Simulation summary

Task: estimate the r2SCAN+D3(BJ) result for a neutral C interstitial in LiScC2O6 (R-3) (30-atom cell, from the pure elements) (remark: doubtful: it includes the strain energy of another functional's geometry).
Answer: formation energy E_f 4.42 eV

Q: What does DFT-r2SCAN give for Ga12Al4AsN13P2 (P3m1, No. 156) (dopant pair: middle)?
A: The electronic density of states near the Fermi level (within about 0.4 eV) is 0.034 states/eV per atom.

Q: What does r2SCAN+SOC give for a neutral vanadium-on-Ta antisite (site 1 of 2) in VTa4NbC6 (P-3m1, No. 164) (48-atom cell, μ_i = μ_i(pure element))?
A: The formation energy E_f is 0.36 eV.

Task: estimate the rVV10 result for Ta2MoVS8 (Pmm2).
Answer: ΔE_f -1.06 eV per atom

Task: estimate the DFT-PBEsol result for Zr6In2N(111) (Fm-3m, No. 225) (5.1 Å thin film).
Answer: E_vac − E_F 4.14 eV

Q: What does DFT-HSE06 give for the (10-10) surface of Mg3Y3Au2Cu (P-62m) (6.5 Å film)?
A: The E_vac − E_F is 3.04 eV.

Task: estimate the DFT-r2SCAN result for S substituting for C in Nb2GaC MAX phase (P63/mmc) (1 in 8).
Answer: length of lattice vector a 3.189 angstrom, c-axis lattice parameter 13.45 angstrom, mean dopant–neighbour distance over the 6 closest atoms 2.327 angstrom and volume change per atom 2.429 %

Task: estimate the PET-OMAD-S+D3(BJ) (machine-learned potential) result for V_{Te} (q = 0) (site 4 of 5) in CdHg2Zn2Te5 (Cm, No. 8) (30-atom cell, μ_i = μ_i(pure element)).
Answer: formation energy E_f 1.52 eV

Q: What does DFT-HSE06 give for Mg_{Ag} (q = 0) (8-fold site) in Mg4Au2Ag3 (P-3m1, No. 164) (calculated in a cell of 36 atoms)?
A: The electronic density of states near the Fermi level (within about 0.4 eV) is 0.234 states/eV per atom.

Q: What does PBEsol+DMFT give for the (001) surface of FeZn2 (Cmcm) (6.3 Å film)?
A: The calculated band gap is 0.00 eV.

Q: What does MACE-MPA-0+D3(BJ) (machine-learned potential) give for HfZr2TiSi4O16 (P-4m2, No. 115)?
A: The VRH shear modulus G is 97.52 GPa, the polycrystalline Young's modulus (Hill) is 254.0 GPa, the maximum zone-centre vibrational frequency of the computational cell is 1046 1/cm, the E_mix (ref. ZrTiSi2O8 and HfZrSi2O8, both I-4m2) is 2.637 meV atom⁻¹, the isotropic Poisson ratio (VRH) is 0.302 and the v_L (polycrystal) is 8.302 km/s.

Q: What does PET-MAD-S 1.6 (machine-learned potential) give for V2AlC (R3m, No. 160)?
A: The elastic stiffness c44 is 133.8 GPa, the isotropic Poisson ratio (VRH) is 0.184, the v_L (polycrystal) is 8.187 km/s, the polycrystalline transverse sound velocity is 5.095 km/s and the θ_D^el is 733.2 K.
In experiments on V2AlC (211 MAX phase, P63/mmc), the Poisson's ratio is 0.2 and the Debye temperature is 696 K (from elastic constants). In experiments on V2AlC (P63/mmc), the longitudinal speed of sound is 7.989 km/s (polycrystal, ultrasonic speeds of sound) and the transverse speed of sound is 4.913 km/s (polycrystal, ultrasonic speeds of sound).

Task: estimate the DFT-r2SCAN result for a neutral Y-on-Cu antisite in YScCu (I4mm) (27-atom cell) (remark: doubtful: the result may have an error that comes from the set-up or the analysis).
Answer: mean outward displacement of first-shell atoms from the defect site 0.082 angstrom

Task: estimate the r2SCAN+rVV10 result for the (100) surface of Co3Ni2O8 (C2/m) (8.9 Å film).
Answer: calculated band gap 0.00 eV

Task: estimate the DFT-r2SCAN result for As_{P} (site 2 of 2) in P2WO8 (C2/m, No. 12) (sublattice concentration 1/8) (remark: doubtful: it includes the strain energy of another functional's geometry).
Answer: energy of substitution 4.13 eV

Q: What does HSEsol give for TiCoSi4(11-20) (R-3m, No. 166) (5.4 Å thin film)?
A: The E_vac − E_F is 4.57 eV.